DFT results

With r2SCAN, we obtain for baddeleyite-type HfO₂ a theoretical bandgap of 4.59 eV. As measured, HfO2 (P21/c) has a band gap of 5.8 eV (monoclinic).
Calculations on SnPb₅C₄Ge₂ (P3m1) (at 0.5 GPa) with PBEsol yield an atomic volume of 21.2 A^3/atom.
Calculations on a nanosheet of ordered PbS₀.₅Se₀.₅ (-1% uniaxial strain in its plane, at right angles to a shortest lattice vector) with PBE (remark: without LO-TO splitting) yield a highest Γ-point phonon frequency of 235 cm^-1.
With SCAN, we obtain for PbC₃ (P-4m2) a theoretical bandgap of 0.00 eV.
With PBE+D3(BJ), we obtain for ordered W₀.₅Mo₀.₅O₂ (P-6m2) a single-crystal elastic constant C13 of 9.86 GPa, a single-crystal elastic constant C33 of 59.05 GPa, a single-crystal elastic constant C44 of 10.64 GPa and a Hill-averaged Poisson ratio of 0.267.
With HSE06@PBE, we obtain for Zn₂SiO₄-II (-1.5% biaxial strain in the (001) plane) a theoretical bandgap of 4.78 eV. As measured, unstrained Zn2SiO4 (willemite, R-3) has a band gap of 5.4 eV.
With WC, we obtain for BeCd₃O₄ (I-42m) an atomic volume of 13.2 A^3/atom.
Calculations on FeCoNi₂ (Pmmm) (-3% biaxial strain in the (001) plane) with revPBE yield a net magnetic moment μ of 1.39 μB/atom.
With r2SCAN, we obtain for TaNb2AsP2 (Cm) (+2% uniaxial strain along [100]) a strain energy per atom of 3.829 meV per atom and a uniaxial normal stress (compression negative) of 3.890 GPa.
Calculations on HfZr2Ti3N6 (P3m1) (+0.5% biaxial strain in the (11-20) plane) with PBE yield an average DOS within approximately ±0.4 eV of the Fermi level of 0.388 states/eV per atom, a strain energy per atom of 0.815 meV per atom and an average in-plane stress (σ_xx + σ_yy)/2 (tensile > 0) of 2.537 GPa.
Calculations on ThRu₂Pb₂ (I4/mmm) with PBEsol (remark: without LO-TO splitting) yield a highest Γ-point phonon frequency of 230 cm^-1.
With PBEsol, we obtain for Tl₃AsS₃ (R3m) an atomic volume of 25.7 A^3/atom. Experiment gives it a volume of 26.41 Å³/atom (diffraction).
Calculations on 4H-SnSe₂ (-1.5% biaxial strain in the (0001) plane) with PBE+D3(BJ) yield an a-axis lattice constant of 3.781 Å, a c-axis lattice parameter of 12.19 Å, a theoretical density of 6.089 g cm⁻³, an average nearest-neighbor distance of 2.716 Å, a min. Se–1NN distance of 2.715 Å and a first-shell Se bond distance (max.) of 2.718 Å. Experiment gives unstrained SnSe2 (trigonal, P-3m1) a density of 6.01 g/cm³.
Calculations on ordered Sb₀.₅P₁.₅Ga₀.₇₅Al₀.₂₅ (P1) with PBE+D3 (remark: doubtful: it includes the strain energy of another functional's geometry) yield a formation enthalpy of -0.19 eV atom⁻¹.
With WC, we obtain for Ta₂O₅ (Cmmm) a theoretical minimum direct energy gap of 2.807 eV. In the lab, Ta2O5 (Amm2) shows a band gap of 4.0 eV (powder, diffuse reflectance).
Calculations on In₂O₃ (Pnma) with PBE (remark: doubtful: the gap is so narrow that the bands may be crossed or inverted) yield a theoretical minimum direct energy gap of 0.132 eV. When In2O3 (Ia-3) is measured, the band gap is 2.6 eV.
Calculations on NbMoRuCo (Pmmm) with PET-OMat-S (machine-learned potential) (remark: without LO-TO splitting) yield a highest Γ-point phonon frequency of 256 cm^-1.
With PBE, we obtain for C14 Laves phase MgZn₂ a formation enthalpy of -0.13 eV atom⁻¹. In experiments on it, the formation enthalpy is -32.7 kJ/mol, or -0.113 eV/atom (MgZn2 type (C14), 298 K).
Calculations on VTaC₂ (R-3m) with SCAN yield a theoretical bandgap of 0.00 eV.
Calculations on Nb₃WO₈ (P2/m) (at 5 GPa) with PBE yield an average DOS within approximately ±0.4 eV of the Fermi level of 0.441 states/eV per atom.
With MS2, we obtain for 3C-SiC (F-43m) an electron effective mass m* of 0.29 mₑ. In experiments on it, the electron mass is 0.31 m_e (zincblende).
With RPBE, we obtain for a nanosheet of NbWS₂Se₂ (+1.5% biaxial strain in its plane) a theoretical bandgap of 0.00 eV.
Calculations on RuRhCo2 (R-3m) with MACE-MPA-0 (machine-learned potential) yield a formation enthalpy of 0.15 eV atom⁻¹.
Calculations on ordered InGa₀.₅Al₀.₅O₃ (R3) (at 5 GPa) with PBE0 yield a theoretical bandgap of 4.46 eV.